| formula | symmetry | case | method | remark | result | experiment |
|---|---|---|---|---|---|---|
| orthorhombic CdHgSSe | No. 25 | - | vdW-DF-cx | - | mean atomic volume 26.7 Å³ per atom | - |
| cubic Co3Mn | No. 221 | - | PET-OMat-S (machine-learned potential) | - | frequency of the lowest Γ-point optical mode (negative values denote imaginary frequencies) 223.5 cm^-1 | - |
| InAlSb2 | P3m1 | +2.4% biaxial strain in the (0001) plane, other dimensions held | SevenNet-0 (machine-learned potential) | - | frequency of the lowest Γ-point optical mode (negative values denote imaginary frequencies) 46.41 cm^-1 | - |
| trigonal CaCd2ZnO4 | No. 156 | - | PET-OMat-S (machine-learned potential) | - | modulus of rigidity (Hill average) 20.09 GPa; modulus of elasticity (Hill average) 56.11 GPa; single-crystal elastic constant C11 118.6 GPa; single-crystal elastic constant C12 76.29 GPa; single-crystal elastic constant C13 76.69 GPa; single-crystal elastic constant C33 119.6 GPa | - |
| hcp Ta | No. 194 | - | r2SCAN meta-GGA | doubtful | average vF 4.632 10⁵ m/s | - |
| cubic ScInSn | No. 216 | - | DFT (PBE) | without LO-TO splitting | top zone-centre optical mode 155 cm^-1 | - |
| orthorhombic CuGaSe2 | No. 31 | biaxially strained by -1% in the (100) plane | PET-MAD-S 1.6 (machine-learned potential) | - | energy relative to the unstrained structure 1.637 meV/atom; ⟨σ∥⟩ (tension positive) -1.165 GPa | - |
| orthorhombic TaSbO5 | No. 38 | - | DFT (PBEsol) | - | formation energy -2.05 eV atom⁻¹ | - |
| HfZrC2O8 | I-4m2 | at 6 GPa | DFT (PBEsol) | - | mean atomic volume 9.0 Å³ per atom | - |
| monoclinic MoCr3O8 | No. 10 | -1.6% strain applied along the [001] axis | PET-OMat-S (machine-learned potential) | - | energy relative to the unstrained structure 0.883 meV/atom; uniaxial tensile stress (negative in compression) -1.734 GPa | - |
| tetragonal NbAs | No. 109 | biaxially strained by +1.5% in the (100) plane | PET-OMat-S (machine-learned potential) | - | mean atomic volume 18.1 Å³ per atom | unstrained NbAs (I41md): volume 17.39 Å³/atom (diffraction) |
| SnGe2Sb2Se6 | R3m | - | rev-vdW-DF2 | - | mean atomic volume 26.0 Å³ per atom | - |
| orthorhombic YTaO4 | No. 65 | - | DFT (PBEsol) | doubtful | average electron effective mass 0.85 m0 | - |
| cubic Cs2CdPbBr6 | No. 225 | biaxially strained by -2% in the (001) plane | LAK | - | average electron effective mass 0.29 m0 | - |
| orthorhombic Ag3Cu2NiSn2 | No. 38 | - | RPBE | doubtful: it includes the strain energy of another functional's geometry | formation energy 0.12 eV atom⁻¹ | - |
| rhombohedral YLuSbBi | No. 160 | cell parameters taken from YLuAsBi | DFT (PBE) | - | average DOS within approximately ±0.2 eV of the Fermi level 0.158 states/eV per atom; average vF 7.876 10⁵ m/s | - |
| tetragonal FeCo2Pd | No. 99 | - | DFT (PBEsol) | - | average DOS within approximately ±0.2 eV of the Fermi level 0.866 states/eV per atom; average vF 3.344 10⁵ m/s; spin polarisation of the electronic states near the Fermi level -61.68 %; largest local magnetic moment (spin contribution) 2.826 μ_B | - |
| orthorhombic Fe4Co5Pt | No. 65 | - | DFT (PBEsol) | - | maximum first-shell bond length around iron 2.837 Å | - |
| cubic Ga | No. 225 | - | DFT (PBEsol) | - | mean atomic volume 17.7 Å³ per atom | Ga (Cmcm): volume 18.68 Å³/atom (257 K, diffraction) |
| monoclinic Sr2AlTaO6 | No. 12 | +3% uniaxial deformation along [010], cell otherwise fixed | DFT (PBEsol) | - | nearest-neighbor distance averaged over all atoms 2.098 Å; shortest bond length from Ta to its first coordination sphere 1.984 Å; maximum first-shell bond length around tantalum 1.999 Å | - |
| CaCO3 | Ama2 | - | SCAN | - | average electron effective mass 1.04 m0 | - |
| monoclinic Ta3NbO10 | No. 6 | - | HSE06@PBE | - | calculated minimum direct band gap 4.519 eV | - |
| cubic NbNi3 | No. 221 | - | DFT (PBE) | - | single-crystal elastic constant C12 175.1 GPa; single-crystal elastic constant C44 29.24 GPa; largest local magnetic moment (spin contribution) 0.249 μ_B; Voigt-Reuss-Hill Poisson ratio ν_VRH 0.423; isotropic aggregate VP 5.231 km s⁻¹; S-wave velocity of the polycrystalline material 1.914 km s⁻¹ | - |
| rhombohedral BiInSe2Te | No. 160 | - | PBE+D3(BJ) | - | calculated band gap 0.33 eV | - |
| monoclinic HfTi3Si2Ge2 | No. 6 | - | optB86b-vdW | - | formation energy -0.68 eV atom⁻¹ | - |
| monoclinic AlBN2 | No. 8 | +3% strain applied along the [010] axis | DFT (PBEsol) | - | average electron effective mass 0.77 m0 | - |
| elpasolite Cs2AgSbCl6 | - | biaxially strained by -1% in the (110) plane | DFT (PBEsol) | - | average ε∞ 4.888; n_avg (long-wavelength limit, mean over directions) 2.211 | - |
| orthorhombic WMoO6 | No. 25 | - | DFT (PBE) | - | calculated minimum direct band gap 0.709 eV | - |
| B2 SiRu | - | - | optB88-vdW | - | isotropic aggregate VP 6.566 km s⁻¹; S-wave velocity of the polycrystalline material 3.313 km s⁻¹; θD from elastic constants 472.1 K | - |
| cubic Al3S4 | No. 227 | under +1.12% shear between [001] and [110] | vdW-DF-C09 | - | average DOS within approximately ±0.4 eV of the Fermi level 0.233 states/eV per atom; energy relative to the unstrained structure 0.203 meV/atom; stress in shear 0.305 GPa | - |
| trigonal AuGaSe2 | No. 156 | - | DFT (PBEsol) | - | mean atomic volume 25.1 Å³ per atom | - |
| monoclinic Ir2PtNiSi4 | No. 6 | - | PET-OMat-S (machine-learned potential) | - | bulk modulus 188 GPa | - |